{"formula": "Cu2ZnSnS4", "sg": "I-42m", "xc": "DFT-LDA", "formation energy [eV atom⁻¹]": -0.6, "expt.": "Cu2ZnSnS4 (I-4): formation enthalpy -468 kJ/mol (at 298 K, by reaction calorimetry from simple sulphides)"}
{"formula": "Ta3WC4", "sg": "R-3m", "case": "at 20 GPa", "xc": "GGA-PBEsol", "V/N [Å^3/atom]": 10}
{"formula": "Si6Ge3CSn2", "sg": "Cm", "case": "-0.75% biaxial strain in the (001) plane", "xc": "GGA-PBE", "density of states within about 0.4 eV of the Fermi energy [states/eV per atom]": 0.133, "E_strain [meV/atom]": 1.161, "mean in-plane stress σ∥ (positive = tensile) [GPa]": -1.047}
{"formula": "MoHfSe₂Te₂", "case": "2D form", "xc": "MACE-MPA-0 (machine-learned potential)", "formation energy [eV atom⁻¹]": -0.7}
{"formula": "cubic TlO₄Cl", "sg": "F4̄3m, No. 216", "case": "-1.5% biaxial strain in the (001) plane", "xc": "GGA-PBE", "ρ_calc [g/cm^3]": 4.306, "mean NN distance [Å]": 1.764, "shortest O–X distance (X in the first shell) [Å]": 1.472, "first-shell O bond distance (max.) [Å]": 1.472, "out-of-plane strain normal to (001) [%]": 1.656, "expt.": "unstrained TlO4Cl (orthorhombic, Pnma): density 4.89 g/cm³"}
{"formula": "ScGaO3", "sg": "Cm", "xc": "GGA-PBEsol", "remark": "doubtful: it includes the strain energy of another functional's geometry", "formation energy [eV atom⁻¹]": -2.7}
{"formula": "monoclinic Ta-Mo-Cu-Al compound TaMo₂CuAl₇", "sg": "Cm, No. 8", "xc": "GGA-PBEsol", "formation energy [eV atom⁻¹]": -0.2}
{"formula": "orthorhombic LiAlTaP₃ (lithium aluminum tantalum phosphide)", "sg": "Ama2, No. 40", "xc": "DFT-LDA", "remark": "doubtful: the average over energy may be far from the value at the Fermi level itself, and can even change the other way", "density of states within about 0.4 eV of the Fermi energy [states/eV per atom]": 0.299}
{"formula": "trigonal HfVMoN₃ (hafnium vanadium molybdenum nitride)", "sg": "P3m1, No. 156", "case": "at 4.5 GPa", "xc": "GGA-PBE", "V/N [Å^3/atom]": 10}
{"formula": "monoclinic BaZrAl₄Ge₄ (barium zirconium aluminum germanide)", "sg": "P2/m, No. 10", "case": "-1% biaxial strain in the (001) plane", "xc": "PET-OMAD-S (machine-learned potential)", "V/N [Å^3/atom]": 21}
{"formula": "rhombohedral AuInTe₂ (gold indium telluride)", "sg": "R3m, No. 160", "xc": "GGA-PBE", "formation energy [eV atom⁻¹]": -0.2}
{"formula": "ZnSe", "sg": "P4/nmm", "xc": "DFT-LDA", "V/N [Å^3/atom]": 21, "expt.": "ZnSe (F-43m): volume 22.55 Å³/atom (diffraction)"}
{"formula": "monoclinic Ge₂BiSbTe₅", "sg": "Cm, No. 8", "case": "-2.25% biaxial strain in the (001) plane", "xc": "r2SCAN meta-GGA", "E_strain [meV/atom]": 9.752, "mean in-plane stress σ∥ (positive = tensile) [GPa]": -2.146}
{"formula": "RbCuMnN2", "sg": "P-4m2", "case": "at 4.5 GPa", "xc": "DFT-LDA", "density of states within about 0.2 eV of the Fermi energy [states/eV per atom]": 0.661, "spin polarization near the Fermi level [%]": 19.71, "max. atomic spin moment ms [μB]": 2.325}
{"formula": "trigonal ordered In₀.₅Ga₀.₂₅Al₀.₂₅O", "sg": "P3̄m1, No. 164", "xc": "GGA-PBE", "remark": "without LO-TO splitting", "highest Γ-point phonon frequency [cm⁻¹]": 626}
{"formula": "NaGeI3", "sg": "Pm-3m", "xc": "PET-OMat-S (machine-learned potential)", "formation energy [eV atom⁻¹]": -0.7}
{"formula": "tetragonal YPaO₄ (yttrium protactinium oxide)", "sg": "I4₁/amd, No. 141", "case": "+1.5% biaxial strain in the (001) plane", "xc": "r²SCAN+D3(BJ)", "electron effective mass m* [m0]": 2.19}
{"formula": "tetragonal Ba₂PbWO₆ (barium lead tungsten oxide)", "sg": "I4/m, No. 87", "xc": "HSE06@PBE", "calculated minimum direct band gap [eV]": 3.254}
{"formula": "Mo4GaSe8", "sg": "F-43m", "case": "+1.6% biaxial strain in the (001) plane, other dimensions held", "xc": "GGA-PBE", "remark": "doubtful", "density of states within about 0.4 eV of the Fermi energy [states/eV per atom]": 0.371}
{"formula": "hexagonal Ni₂Ge (nickel germanide)", "sg": "P6₃/mmc, No. 194", "case": "at 4.5 GPa", "xc": "GGA-PBEsol", "density of states within about 0.2 eV of the Fermi energy [states/eV per atom]": 0.593}
{"formula": "hexagonal WReSe₄ (tungsten rhenium selenide)", "sg": "P6̄m2, No. 187", "xc": "DFT-LDA", "total magnetic moment per atom [Bohr magnetons per atom]": 0.0}
{"formula": "tetragonal ordered In₀.₅Al₀.₅Sb", "sg": "P4̄m2, No. 115", "case": "+0.8% uniaxial strain along [001]", "xc": "GW (G₀W₀@LDA)", "calculated bandgap [eV]": 1.0}
{"formula": "tetragonal BaAg₂O₂ (barium silver oxide)", "sg": "I4₁/amd, No. 141", "xc": "GGA-PBEsol", "electron effective mass m* [m0]": 0.98}
{"formula": "monoclinic LaAlO₃ (lanthanum aluminum oxide)", "sg": "P2₁/m, No. 11", "xc": "GGA-PBEsol", "mean distance between the aluminum site and the 7 closest atoms [Å]": 2.153}